First-principles data

HSE06 hybrid DFT run on K3NaCe2O6 in C2/m finished: calculated Eg^dir = 4.39 eV, bandgap calculated with spin–orbit coupling (SOC) = 4.25 eV
HSE06 hybrid DFT run on germanium(II) sulfide in P2₁2₁2₁ finished: calculated Eg^dir = 1.79 eV, bandgap calculated with spin–orbit coupling (SOC) = 1.73 eV; vs expt.: GeS (Pnma): smallest direct gap 1.7 eV (single crystal, 20 K, photoreflectance); GeS (orthorhombic, Pnma): band gap 1.74 eV (4.2 K)
r2SCAN meta-GGA run on Fe₃S₄Tl₂ in Ibam finished: calculated Eg^dir = 0.43 eV, bandgap calculated with spin–orbit coupling (SOC) = 0.40 eV
r2SCAN meta-GGA run on O₈P₂PaRb in P3̄ finished: calculated Eg^dir = 2.92 eV, bandgap calculated with spin–orbit coupling (SOC) = 2.77 eV
r2SCAN meta-GGA run on Br₅ClLi₆ in C2/m finished: calculated Eg^dir = 5.93 eV
r2SCAN meta-GGA run on NaIrTl2H6 in P-3m1 finished: calculated Eg^dir = 2.64 eV, bandgap calculated with spin–orbit coupling (SOC) = 2.34 eV
HSE06 hybrid DFT run on F₈Rb₃W in Cmc2₁ finished: calculated Eg^dir = 2.07 eV
HSE06 hybrid DFT run on GdO₇SbY₂ in Cmcm finished: calculated Eg^dir = 5.15 eV, bandgap calculated with spin–orbit coupling (SOC) = 4.89 eV; vs expt.: GdO7SbY2 (pyrochlore, Fd-3m): optical gap 2.44 eV
HSE06 hybrid DFT run on Cl₄CsTlZn in P2₁/m finished: calculated Eg^dir = 4.83 eV, bandgap calculated with spin–orbit coupling (SOC) = 4.48 eV, calculated smallest direct gap including spin–orbit coupling (SOC) = 4.50 eV
HSE06 hybrid DFT run on Na2Mg3F8 in C2/m finished: calculated Eg^dir = 9.18 eV, bandgap calculated with spin–orbit coupling (SOC) = 9.01 eV
HSE06 hybrid DFT run on ClCsO₃S in P2₁/c finished: calculated Eg^dir = 6.23 eV, bandgap calculated with spin–orbit coupling (SOC) = 6.23 eV
HSE06 hybrid DFT run on C₁₂H₂₈Cl₂CuN₄O₂ in P1̄ finished: calculated Eg^dir = 3.17 eV